{"formula": "CaCu2Al", "case": "(11-20)-oriented slab, thickness ≈ 10 Å, Si substituted for the outermost Al", "xc": "HSEsol", "work function φ [eV]": 3.6}
{"formula": "La3CuGeS7", "sg": "P63", "case": "Ag substituting for Cu, 1 in 4", "experiment": "undoped La3CuGeS7 (P63): band gap 2.57 eV", "xc": "BLYP+D3", "calculated largest energy gap near the Fermi level [eV]": 1.854, "calculated energy of the lowest unoccupied state relative to the highest occupied state [eV]": 1.854}
{"formula": "Ti3Pd", "sg": "Pm-3n", "case": "Cu substituting for Pd, 1 in 8", "xc": "PET-OMAD-S (machine-learned potential)", "energy of substitution [eV]": 1.3}
{"formula": "Mg2ScCd", "sg": "No. 139", "xc": "LAK", "remark": "doubtful: it includes the strain energy of another functional's geometry", "E_form [eV atom⁻¹]": -0.1}
{"formula": "delafossite copper gallium oxide", "sg": "No. 166", "experiment": "band gap 2.55 eV (powder, optical absorption)", "xc": "HSE", "calculated largest energy gap near the Fermi level [eV]": 2.429, "calculated energy of the lowest unoccupied state relative to the highest occupied state [eV]": 2.429}
{"formula": "YPd2Ge2", "sg": "I4/mmm", "case": "(100) surface, 4.2 Å film", "xc": "GGA-PBEsol", "surface energy γ [J/m²]": 1.4}
{"formula": "Nb2IrSi2", "sg": "P4/mbm", "xc": "GGA-PBEsol", "V/N [Å³ per atom]": 15}
{"formula": "ZrInSb2", "sg": "Amm2", "case": "neutral In-on-Zr antisite, 24-atom cell, from the pure elements", "xc": "PET-OMat-S (machine-learned potential)", "formation enthalpy [eV]": 2.0}
{"formula": "CaZn2GaAl", "sg": "No. 44", "case": "(1 0 0) slab, 8.1 Å thick film", "xc": "vdW-DF-cx", "work function φ [eV]": 3.5}
{"formula": "CaHgBr2", "sg": "No. 166", "case": "(11-20) slab, 4.1 Å thick film", "xc": "LDA", "calculated bandgap [eV]": 2.6}
{"formula": "V2MoO6", "sg": "No. 136", "case": "(0 0 1) slab, 16.5 Å thick film", "xc": "GGA-PBEsol", "total magnetic moment per atom [μB/atom]": 0.0}
{"formula": "LaTiO3", "sg": "C2/m", "case": "(001) surface, 11.7 Å film", "xc": "HSE", "remark": "doubtful: it includes the strain energy of another functional's geometry", "surface energy γ [J/m²]": 1.5}
{"formula": "Ta4SnC2As", "sg": "No. 187", "case": "Hf incorporated on the Ta sublattice (site 1 of 2), site fraction 1/16", "xc": "HSE", "N(E) within ~0.4 eV of E_F [states/eV per atom]": 0.330}
{"formula": "Sc4Cu3AuGa4", "sg": "No. 6", "xc": "LDA", "remark": "doubtful: it includes the strain energy of another functional's geometry", "E_form [eV atom⁻¹]": -0.6}
{"formula": "Ba2SeH2", "sg": "No. 164", "case": "(10-11) slab, 13.9 Å thick film", "xc": "r²SCAN", "surface energy γ [J/m²]": 0.7}
{"formula": "Si7C4Ge3", "sg": "No. 1", "case": "neutral Si-site vacancy (site 2 of 7), 28-atom host supercell, chemical potentials taken from the elemental phases", "xc": "r²SCAN", "formation enthalpy [eV]": 1.2}